InAlWO6 (P-31c), -2.4% biaxial strain in the (11-20) plane
functional: DFT (PBEsol)
average volume per atom: 11 Å3/atom

Sn$_3$AsO$_4$F$_3$ (R3)
functional: SevenNet-l3i5 (machine-learned potential)
average volume per atom: 20 Å3/atom

YSi2 (P6/mmm)
functional: SOGGA
average volume per atom: 18 Å3/atom
experiment: volume = 17.53 Å³/atom (diffraction)

TaRb$_3$Te$_4$ (I$\bar{4}$3m)
functional: SevenNet-0 (machine-learned potential)
average volume per atom: 42 Å3/atom

C16H10ZnN4O2 (P-1)
functional: r2SCAN+D3(BJ)
average volume per atom: 10 Å3/atom

NiPtCoMn$_3$ (P4mm)
functional: AM05
average volume per atom: 12 Å3/atom

PtFe$_2$ (P$\bar{3}$m1)
functional: DFT (PBEsol)
average volume per atom: 13 Å3/atom

Sc$_3$Sb$_2$Te (P6$_3$/mmc), uniaxial strain ∥ [1$\bar{1}$00]: +2%
functional: DFT (PBEsol)
average volume per atom: 25 Å3/atom

Sn$_2$Ta (P6$_4$22)
functional: DFT-LDA
average volume per atom: 20 Å3/atom
experiment: Sn2Ta (Fddd): volume = 22.04 Å³/atom (diffraction)

Ge$_4$Sn$_3$Se$_2$Te$_5$ (R3m)
functional: PET-OMat-S (machine-learned potential)
average volume per atom: 29 Å3/atom

NiO$_2$ (Fm$\bar{3}$m)
functional: DFT-LDA
average volume per atom: 8 Å3/atom

Tl$_2$PdBr$_4$Cl$_2$ (I4/mmm)
functional: r2SCAN meta-GGA
average volume per atom: 29 Å3/atom

Ba2PbWO6 (C2/m)
functional: DFT (PBEsol)
average volume per atom: 16 Å3/atom

C$_{18}$H$_{12}$AgS$_{12}$ (P$\bar{1}$)
functional: HSE06+D3(BJ)
average volume per atom: 12 Å3/atom

Bi$_4$Cu$_3$La$_3$ (I$\bar{4}$3d), uniaxial strain ∥ [110]: +2%
functional: DFT (PBEsol)
average volume per atom: 25 Å3/atom

1T-PtS$_2$, (10$\bar{1}$0) in-plane biaxial strain of +2%
functional: GFN1-xTB (tight binding)
average volume per atom: 18 Å3/atom
experiment: unstrained PtS2 (P-3m1): volume = 18.26 Å³/atom (diffraction)